{"formula": "PdTi₂ZrO", "sg": "I4/mcm", "xc": "PBEsol", "lowest zone-centre optic mode frequency (negative when imaginary) [1/cm]": 81.60, "phonon-limited in-plane resistivity ρ_ab at 300 K [μΩ-cm]": 58.62, "phonon-limited resistivity along the c axis at 300 K [μΩ-cm]": 50.72, "EPC constant λ": 0.436, "electronic mean free path ℓ at 300 K [nm]": 3.025}
{"formula": "Rb₂Cs₂OIBr", "sg": "I4mm", "xc": "r2SCAN", "lowest zone-centre optic mode frequency (negative when imaginary) [1/cm]": 30.87, "one-third of the trace of the high-frequency dielectric tensor": 2.731, "n_∞ (orientational average)": 1.653}
{"formula": "YPt₂B₂C (yttrium platinum borocarbide)", "sg": "I4/mmm", "xc": "PBEsol", "lowest zone-centre optic mode frequency (negative when imaginary) [1/cm]": 64.26, "phonon-limited in-plane resistivity ρ_ab at 300 K [μΩ-cm]": 47.06, "phonon-limited resistivity along the c axis at 300 K [μΩ-cm]": 42.45, "EPC constant λ": 1.345, "electronic mean free path ℓ at 300 K [nm]": 3.373}
{"formula": "Ti₂HgZnO₆", "sg": "R3", "case": "uniaxial [0001] strain of +2.4%", "xc": "PBEsol", "lowest zone-centre optic mode frequency (negative when imaginary) [1/cm]": 82.46, "one-third of the trace of the high-frequency dielectric tensor": 6.526, "n_∞ (orientational average)": 2.555, "birefringence Δn (n_e − n_o)": -0.148}
{"formula": "beta-gallium(II) telluride", "case": "strained +5.4% in shear between [11-20] and [1-100]", "xc": "LDA", "lowest zone-centre optic mode frequency (negative when imaginary) [1/cm]": 16.29}
{"formula": "Mg2PbSiAs4", "sg": "I-4", "xc": "CAM-B3LYP", "lowest zone-centre optic mode frequency (negative when imaginary) [1/cm]": 76.77}
{"formula": "Be2SnSiP4", "sg": "I-4", "xc": "PET-OMAD-S (machine-learned potential)", "lowest zone-centre optic mode frequency (negative when imaginary) [1/cm]": 125.5}
{"formula": "ZrWNb2N4", "sg": "P3m1", "xc": "PBEsol", "lowest zone-centre optic mode frequency (negative when imaginary) [1/cm]": 90.09, "phonon-limited in-plane resistivity ρ_ab at 300 K [μΩ-cm]": 59.20, "phonon-limited resistivity along the c axis at 300 K [μΩ-cm]": 165.3, "EPC constant λ": 1.129, "electronic mean free path ℓ at 300 K [nm]": 2.476}
{"formula": "TiCo3B", "sg": "Pm-3m", "case": "on the lattice of ZrCo3B", "xc": "PBEsol", "lowest zone-centre optic mode frequency (negative when imaginary) [1/cm]": 115.3}
{"formula": "AlGa₃PAs₃", "sg": "P3m1", "xc": "SevenNet-l3i5 (machine-learned potential)", "lowest zone-centre optic mode frequency (negative when imaginary) [1/cm]": 48.16}
{"formula": "In₃PSb₂", "sg": "P3m1", "xc": "r2SCAN", "lowest zone-centre optic mode frequency (negative when imaginary) [1/cm]": 24.40}
{"formula": "Zn₂LaP₂", "sg": "I4/mmm", "xc": "PBEsol", "lowest zone-centre optic mode frequency (negative when imaginary) [1/cm]": 90.59, "phonon-limited in-plane resistivity ρ_ab at 300 K [μΩ-cm]": 37.43, "phonon-limited resistivity along the c axis at 300 K [μΩ-cm]": 29.34, "EPC constant λ": 0.370, "electronic mean free path ℓ at 300 K [nm]": 6.686}
{"formula": "Al₃Ti₄", "sg": "P6/mmm", "xc": "HSE12s+SOC", "lowest zone-centre optic mode frequency (negative when imaginary) [1/cm]": 157.8}
{"formula": "MgScPt", "sg": "I4mm", "xc": "HSE06", "lowest zone-centre optic mode frequency (negative when imaginary) [1/cm]": 142.2}
{"formula": "2H-molybdenum ditelluride", "xc": "r2SCAN+rVV10", "lowest zone-centre optic mode frequency (negative when imaginary) [1/cm]": 23.74, "orientation-averaged phonon thermal conductivity at 300 K [W/(m·K)]": 18.81, "lattice thermal conductivity κ_⊥ (normal to c) at 300 K [W/(m·K)]": 27.00, "mean κ_lat of the monoisotopic crystal at T = 300 K [W/(m·K)]": 20.16, "experiment": "thermal conductivity = 19 W/(m K) (single crystal, in the basal plane, 300 K, beam-offset TDTR)"}
{"formula": "Ag₃LiCs₂F₆", "sg": "C2", "xc": "r2SCAN", "lowest zone-centre optic mode frequency (negative when imaginary) [1/cm]": 25.58, "one-third of the trace of the high-frequency dielectric tensor": 2.787, "n_∞ (orientational average)": 1.669}
{"formula": "TaNb2P3", "sg": "Imm2", "xc": "PBEsol", "lowest zone-centre optic mode frequency (negative when imaginary) [1/cm]": 66.46}
{"formula": "CaPd3B", "sg": "P4mm", "case": "+3% shear strain between [001] and [110]", "xc": "r2SCAN", "lowest zone-centre optic mode frequency (negative when imaginary) [1/cm]": 109.8}
{"formula": "IrLiSe₂", "sg": "R-3m", "case": "under biaxial strain of -1.5% in the (11-20) plane", "xc": "PBEsol", "lowest zone-centre optic mode frequency (negative when imaginary) [1/cm]": 110.5}
{"formula": "SnPd₂Li", "sg": "Fm-3m", "xc": "PET-OMat-S (machine-learned potential)", "lowest zone-centre optic mode frequency (negative when imaginary) [1/cm]": 106.9}
{"formula": "Zn₃PdIr₂", "sg": "Cmmm", "xc": "HSE06", "lowest zone-centre optic mode frequency (negative when imaginary) [1/cm]": 55.02}
{"formula": "SnAg₇", "sg": "Fm-3m", "case": "under biaxial strain of +1.5% in the (111) plane", "xc": "SevenNet-0 (machine-learned potential)", "lowest zone-centre optic mode frequency (negative when imaginary) [1/cm]": 50.20}
{"formula": "SnCdK₂S₄", "sg": "C2", "case": "uniaxial [010] strain of -0.8%", "xc": "PBEsol", "lowest zone-centre optic mode frequency (negative when imaginary) [1/cm]": 57.89, "one-third of the trace of the high-frequency dielectric tensor": 4.718, "n_∞ (orientational average)": 2.172}
{"formula": "ordered Ge₀.₇₅Si₀.₂₅", "sg": "Pmma", "xc": "rVV10", "lowest zone-centre optic mode frequency (negative when imaginary) [1/cm]": 67.49}
{"formula": "Ga4AlPSb4", "sg": "R3m", "xc": "PBEsol", "lowest zone-centre optic mode frequency (negative when imaginary) [1/cm]": 33.87}
{"formula": "Al₂GaBSb₄", "sg": "Pm", "xc": "PBEsol", "lowest zone-centre optic mode frequency (negative when imaginary) [1/cm]": 50.64}
{"formula": "AuLaSO₂", "sg": "P2₁", "case": "under biaxial strain of -3.6% in the (001) plane, other dimensions fixed", "xc": "MACE-MPA-0 (machine-learned potential)", "lowest zone-centre optic mode frequency (negative when imaginary) [1/cm]": 33.10}
{"formula": "TiOsGa2", "sg": "F-43m", "xc": "BEEF-vdW", "lowest zone-centre optic mode frequency (negative when imaginary) [1/cm]": 99.68}
{"formula": "SnMn₂CuO₆", "sg": "R3", "xc": "PBEsol", "lowest zone-centre optic mode frequency (negative when imaginary) [1/cm]": 61.24}
{"formula": "In₂AgCuSe₂Te₂", "sg": "P1", "xc": "MACE-MPA-0 (machine-learned potential)", "lowest zone-centre optic mode frequency (negative when imaginary) [1/cm]": 39.91}
{"formula": "PF5", "sg": "P63/mmc", "case": "at 0.5 GPa", "xc": "PET-MAD-S 1.6+D3(BJ) (machine-learned potential)", "lowest zone-centre optic mode frequency (negative when imaginary) [1/cm]": 55.77}
{"formula": "Ir₂Zr₂La", "sg": "I4/mmm", "case": "at p = 3 GPa", "xc": "PET-MAD-S 1.6 (machine-learned potential)", "lowest zone-centre optic mode frequency (negative when imaginary) [1/cm]": 64.21}